crystal	space group	case	functional	result	lab value
monoclinic Cd3ZnSSe3(010) surface	Cm	4.2 Å thin film	PBEsol	mean distance to the nearest neighbour 2.411 Å; distance between the film's outermost nuclei 3.202 Å; shortest distance between two atoms 2.239 Å	-
monoclinic Sb2Y3Al3N8	Pm	-	PET-OMat-S+D3(BJ) (machine-learned potential)	elastic Debye temperature 393.1 K	-
1T-chromium ditelluride	-	-	HSE06	net moment 0.9 μB/atom	saturation moment per atom 0.5667 μB
rhombohedral ordered Mg0.5Zn0.5O(11-20) surface	R3m	6.5 Å thin film	r²SCAN	surface energy 1.3 J/m2	-